Nb2La2SiO9 (space group C2/m)
functional: r2SCAN
formation energy: -3.31 eV/atom

AlIn4P4Sb (space group Imm2)
functional: PBEsol
incompressibility: 64 GPa

SnMgCs2P2 (space group P-4m2)
functional: r2SCAN
D_calc: 2.983 g/cm^3
avg. NN distance rNN: 3.054 Å
cell parameter a: 4.655 Å
unit-cell parameter c: 12.09 Å
mean bond length between the Sn site and its 4 nearest neighbours: 2.664 Å

Co3Ir (space group Imm2), +0.8% biaxial strain in the (001) plane
functional: PBEsol
average DOS within approximately ±0.2 eV of the Fermi level: 1.097 states/eV per atom
⟨vF⟩: 2.758 10⁵ m/s
spin polarisation of the electronic states near the Fermi level: -17.73 %
maximum atom-resolved spin moment: 1.684 μ_B
energy difference ΔE with respect to the unstrained lattice: 2.208 meV per atom
half-trace of the in-plane stress tensor (compression negative): 3.989 GPa

β-Mg2Si, +0.8% uniaxial strain along [111]
functional: HSE06@PBE
computed band gap: 0.59 eV
expt.: unstrained Mg2Si (Fm-3m): band gap = 0.77 eV (extrapolated to 0 K)

Ni5Pt7 (space group Pmm2), +2% biaxial strain in the (010) plane
functional: HSE12
computed band gap: 0.00 eV

Ge3SiC4 (space group P-6m2), -1% uniaxial strain along [11-20]
functional: GFN1-xTB (tight binding)
remark: doubtful: it relaxed to a cell whose proportions differ from the given one's by over 8%
computed Eg^dir: 1.952 eV

Zr2N2Te (space group Immm)
functional: r2SCAN
hole effective mass (harmonic mean over directions): 0.690 m0
median optical transition energy: 4.316 eV